{"compound": "TiFe intermetallic", "space_group": "Pm-3m, no. 221", "method": "r2SCAN+D4", "longitudinal speed of sound [km/s]": 7.33, "transverse speed of sound [km/s]": 4.16, "Debye temperature [K]": 588, "measured": "Debye temperature 529 K (CsCl type, Mossbauer lattice temperature from 78-295 K slope, bare Fe atom mass assumed, 57Fe Mossbauer recoil-free fraction)"}
{"compound": "C40 VSi2", "space_group": "P6422", "method": "MS2", "longitudinal speed of sound [km/s]": 9.22, "transverse speed of sound [km/s]": 5.83, "Debye temperature [K]": 822, "measured": "longitudinal speed of sound 8.757 km/s (ultrasonic), transverse speed of sound 5.54 km/s (by ultrasonic measurement), Debye temperature 665 K (calorimetric, low-temperature specific heat)"}
{"compound": "zinc-blende CdS", "space_group": "F-43m", "method": "MS2", "longitudinal speed of sound [km/s]": 4.18, "transverse speed of sound [km/s]": 1.89, "Debye temperature [K]": 213, "measured": "CdS (P63mc): longitudinal speed of sound 4.25 km/s (single crystal, low temperature, resonant Brillouin scattering), Debye temperature 219 K; CdS (wurtzite, P63mc): transverse speed of sound 1.84 km/s"}
{"compound": "Mo2BC", "space_group": "Cmcm, no. 63", "method": "rVV10", "longitudinal speed of sound [km/s]": 8.05, "transverse speed of sound [km/s]": 4.62, "Debye temperature [K]": 693, "measured": "Debye temperature 529 K (complex orthorhombic, calorimetric, nominal composition)"}
{"compound": "LuNi2B2C", "space_group": "I4/mmm, no. 139", "method": "LAK", "longitudinal speed of sound [km/s]": 6.03, "transverse speed of sound [km/s]": 3.15, "Debye temperature [K]": 468, "measured": "Debye temperature 360 K (calorimetric, specific heat)"}
{"compound": "hcp Zn", "space_group": "P63/mmc", "method": "optB88-vdW", "longitudinal speed of sound [km/s]": 3.88, "transverse speed of sound [km/s]": 2.21, "Debye temperature [K]": 274, "measured": "longitudinal speed of sound 4.17 km/s (plate (bulk) velocity), transverse speed of sound 2410 m/s (from measured elastic properties), Debye temperature 327 K (low-temperature value)"}
{"compound": "α-Ti", "method": "LAK", "longitudinal speed of sound [km/s]": 6.68, "transverse speed of sound [km/s]": 3.67, "Debye temperature [K]": 464, "measured": "longitudinal speed of sound 6.07 km/s (polycrystal, 295 K), transverse speed of sound 3.12 km/s (commercially pure), Debye temperature 426 K (α, hcp)"}
{"compound": "YAuGe", "space_group": "P63mc", "method": "RPBE", "longitudinal speed of sound [km/s]": 3.94, "transverse speed of sound [km/s]": 2.16, "Debye temperature [K]": 256, "measured": "Debye temperature 289 K (calorimetric, T^3 term of the low-temperature specific heat)"}
{"compound": "cadmium oxide CdO", "space_group": "Fm-3m, no. 225", "method": "vdW-DF3-opt2", "longitudinal speed of sound [km/s]": 5.02, "transverse speed of sound [km/s]": 2.45, "Debye temperature [K]": 347, "measured": "Debye temperature 415 K (cubic)"}
{"compound": "Nb2CAs MAX phase", "method": "BLYP", "longitudinal speed of sound [km/s]": 6.58, "transverse speed of sound [km/s]": 3.79, "Debye temperature [K]": 505, "measured": "Debye temperature 520 K (211 MAX phase, calorimetric)"}
{"compound": "Ti2AlC MAX phase", "method": "rev-vdW-DF2", "longitudinal speed of sound [km/s]": 8.55, "transverse speed of sound [km/s]": 5.35, "Debye temperature [K]": 731, "measured": "longitudinal speed of sound 8500 m/s (211 MAX phase), transverse speed of sound 5400 m/s (211 MAX phase), Debye temperature 732 K (211 MAX phase, from elastic constants)"}
{"compound": "spinel CuV2S4", "method": "BLYP", "longitudinal speed of sound [km/s]": 5.71, "transverse speed of sound [km/s]": 2.98, "Debye temperature [K]": 378}
{"compound": "magnetite (Fe3O4)", "space_group": "Fd-3m", "method": "RPBE", "longitudinal speed of sound [km/s]": 6.65, "transverse speed of sound [km/s]": 3.16, "Debye temperature [K]": 477, "measured": "longitudinal speed of sound 7.38 km/s (magnetite), transverse speed of sound 3407 m/s (magnetite, inverse spinel, single crystal, isotropic aggregate average from single-crystal constants, GHz ultrasonic interferometry), Debye temperature 334 K (300 to 800 K, effective value for Fe on tetrahedral A site only, from recoil-free fraction, Mössbauer line areas)"}
{"compound": "trirutile-type NiTa2O6", "method": "optB88-vdW", "longitudinal speed of sound [km/s]": 6.09, "transverse speed of sound [km/s]": 3.21, "Debye temperature [K]": 464}
{"compound": "YNiSi3", "space_group": "Cmmm", "method": "r2SCAN+D4", "longitudinal speed of sound [km/s]": 7.36, "transverse speed of sound [km/s]": 4.47, "Debye temperature [K]": 581, "measured": "Debye temperature 466 K (orthorhombic Cmmm, single crystal, calorimetric, thermal relaxation calorimetry)"}
{"compound": "corundum-type Ti2O3", "method": "DFT-PBE", "longitudinal speed of sound [km/s]": 8.51, "transverse speed of sound [km/s]": 4.37, "Debye temperature [K]": 665, "measured": "longitudinal speed of sound 8.535 km/s (α-Al2O3 type, 296 K, Hill average of single-crystal constants, ultrasonic pulse), transverse speed of sound 4.543 km/s (α-Al2O3 type, 296 K, Hill average of single-crystal constants, ultrasonic pulse), Debye temperature 689.6 K (α-Al2O3 type (trigonal), single crystal, 300 K, from elastic constants, from Hill average moduli, ultrasonic pulse)"}
{"compound": "La3Se4", "space_group": "I-43d", "method": "revPBE", "longitudinal speed of sound [km/s]": 3.64, "transverse speed of sound [km/s]": 1.74, "Debye temperature [K]": 193, "measured": "Debye temperature 201 K (calorimetric, low-temperature heat capacity)"}
{"compound": "YNi2B2C", "space_group": "I4/mmm, no. 139", "method": "PBE+D3", "longitudinal speed of sound [km/s]": 6.92, "transverse speed of sound [km/s]": 3.55, "Debye temperature [K]": 534, "measured": "Debye temperature 490 K (calorimetric, specific heat)"}
{"compound": "yttrium boride YB6", "space_group": "Pm-3m, no. 221", "method": "DFT (r2SCAN)", "longitudinal speed of sound [km/s]": 8.89, "transverse speed of sound [km/s]": 4.81, "Debye temperature [K]": 682, "measured": "Debye temperature 706 K (CaB6-type cubic, single crystal, calorimetric, low-temperature specific heat)"}
{"compound": "CsCl-type CsBr", "space_group": "Pm-3m", "method": "AM05", "longitudinal speed of sound [km/s]": 2.21, "transverse speed of sound [km/s]": 1.26, "Debye temperature [K]": 119, "measured": "longitudinal speed of sound 2.464 km/s (CsCl structure, polycrystal, derived from elastic constants and density, VRH average), transverse speed of sound 1.408 km/s (CsCl type, single crystal, 298 K, Hill average of single-crystal constants, ultrasonic pulse), Debye temperature 136.8 K (CsCl structure, 293 K, from elastic constants, Hill average of single-crystal constants)"}
{"compound": "1T-HfTe2", "space_group": "P-3m1", "method": "SCAN", "longitudinal speed of sound [km/s]": 2.35, "transverse speed of sound [km/s]": 1.46, "Debye temperature [K]": 142}
{"compound": "pyrite-type PtSb2", "method": "DFT (r2SCAN)", "longitudinal speed of sound [km/s]": 4.47, "transverse speed of sound [km/s]": 2.58, "Debye temperature [K]": 298, "measured": "Debye temperature 325 K (single crystal, 300 K, calorimetric, approximate, heat capacity)"}
{"compound": "antifluorite Mg2Ge", "space_group": "Fm-3m", "method": "PBE+D3", "longitudinal speed of sound [km/s]": 6.06, "transverse speed of sound [km/s]": 3.83, "Debye temperature [K]": 454, "measured": "Debye temperature 492 K (from elastic constants measured by sound velocities at 80-300 K)"}
{"compound": "neodymium nickel boride Nd3Ni13B2", "space_group": "P6/mmm, no. 191", "method": "DFT (r2SCAN)", "longitudinal speed of sound [km/s]": 5.48, "transverse speed of sound [km/s]": 2.94, "Debye temperature [K]": 415, "measured": "Debye temperature 285.9 K (from data over 0.3-300 K)"}